{"formula": "CMo2", "sg": "P-3m1", "xc": "PET-MAD-S 1.6 (machine-learned potential)", "V/N [Å^3/atom]": 12.6}
{"formula": "Ti5ZrN6", "sg": "P4/mmm", "xc": "HSE06 hybrid DFT", "formation energy [eV/atom]": -1.80}
{"formula": "wurtzite BP", "sg": "P6_3mc", "case": "under uniaxial strain of -3.6% in the [0001] direction, other dimensions fixed", "xc": "GW (G₀W₀@r²SCAN)", "calculated bandgap energy [eV]": 1.71, "experiment": "unstrained BP (adamantine, F-43m): band gap = 2.0 eV (300 K)"}
{"formula": "AgPt2Zr", "sg": "I4/mmm", "xc": "GGA-PBEsol", "elastic stiffness coefficient c13 [GPa]": 170.6, "elastic stiffness coefficient c33 [GPa]": 311.9, "elastic stiffness coefficient c44 [GPa]": 108.3, "Drude plasma energy ħω_p averaged over directions [eV]": 4.651, "Drude plasma frequency for light polarized in the basal plane [eV]": 4.216, "Drude ħω_p (c-axis component) [eV]": 5.417}
{"formula": "AgMgSrSi2", "sg": "I-4m2", "xc": "HSE06 hybrid DFT", "formation energy [eV/atom]": -0.35}
{"formula": "SrK2S2", "sg": "P-3m1", "xc": "r²SCAN+rVV10", "ρ [g/cm3]": 2.567, "average nearest-neighbour interatomic distance [Å]": 3.027, "a-axis length [Å]": 4.668, "c lattice constant [Å]": 7.883, "average first-shell bond length around the K site [Å]": 3.001}
{"formula": "Cu2ScCaGe2", "sg": "P-3m1", "xc": "r²SCAN+SOC", "electronic density of states near the Fermi level (within about 0.2 eV) [states/eV per atom]": 0.401}
{"formula": "PbCl2", "sg": "P2_1/m", "case": "+1.5% equibiaxial strain in (100)", "xc": "r2SCAN meta-GGA", "V/N [Å^3/atom]": 30.2, "experiment": "unstrained PbCl2 (Pnma): volume = 25.91 Å³/atom (diffraction)"}
{"formula": "Fe2YGeSi", "sg": "I4mm", "xc": "GGA-PBEsol", "wavenumber of the lowest-lying optical phonon at the Brillouin zone centre (negative if imaginary) [1/cm]": 146.0}
{"formula": "TiAs2O6F2", "sg": "P-3", "xc": "HSE06+D3", "calculated bandgap energy [eV]": 5.07}
{"formula": "ZnAgZr2", "sg": "P4/mmm", "xc": "r2SCAN meta-GGA", "electronic density of states near the Fermi level (within about 0.2 eV) [states/eV per atom]": 0.913, "average Fermi velocity [10⁵ m/s]": 3.548}
{"formula": "Zn6S5Te", "sg": "Cm", "xc": "GW (G₀W₀@PBE)", "calculated bandgap energy [eV]": 1.95}
{"formula": "LaHF2", "sg": "R3m", "xc": "HSE06+D3", "wavenumber of the lowest-lying optical phonon at the Brillouin zone centre (negative if imaginary) [1/cm]": 178.9}
{"formula": "Hf3ZrMo2N6", "sg": "P-6m2", "xc": "MS-PBEl", "V/N [Å^3/atom]": 11.1}
{"formula": "GaSc2N3", "sg": "Immm", "case": "+1.2% equibiaxial strain in (001)", "xc": "SG4", "V/N [Å^3/atom]": 10.8}
{"formula": "ordered LaAs0.75Sb0.25", "sg": "Cmmm", "xc": "PET-OMAD-S (machine-learned potential)", "V/N [Å^3/atom]": 30.3}
{"formula": "SrB2PtO6", "sg": "R-3", "case": "+1% equibiaxial strain in (11-20)", "xc": "GGA-PBEsol", "V/N [Å^3/atom]": 11.6}
{"formula": "VAuS2", "sg": "R-3m", "xc": "r2SCAN meta-GGA", "V/N [Å^3/atom]": 17.1, "experiment": "VAuS2 (P63/mmc): volume = 16.49 Å³/atom (diffraction)"}
{"formula": "WO3", "sg": "P4/nmm", "case": "+4.5% shear strain between [001] and [110]", "xc": "r2SCAN meta-GGA", "strain energy per atom [meV per atom]": 5.356, "shear stress τ [GPa]": 2.737}
{"formula": "AuRb2H5", "sg": "I4mm", "case": "+1.2% equibiaxial strain in (001)", "xc": "HSE06 hybrid DFT", "V/N [Å^3/atom]": 20.5}
{"formula": "SnGePb4", "sg": "P3m1", "xc": "vdW-DF3-opt2", "formation energy [eV/atom]": 0.25}
{"formula": "ZnCdTl2F6", "sg": "P4/mmm", "case": "pressure: 6 GPa", "xc": "GGA-PBEsol", "wavenumber of the lowest-lying optical phonon at the Brillouin zone centre (negative if imaginary) [1/cm]": -57.63, "direction-averaged optical dielectric constant": 3.515, "direction-averaged n(0)": 1.875, "birefringence (n_e − n_o)": 0.004}
{"formula": "PbZnBa2", "sg": "Fm-3m", "xc": "r2SCAN meta-GGA", "formation energy [eV/atom]": -0.52}
{"formula": "Zr2LaSrO6", "sg": "I-42m", "xc": "GGA-PBEsol", "remark": "without LO-TO splitting", "top zone-centre optical mode [1/cm]": 705}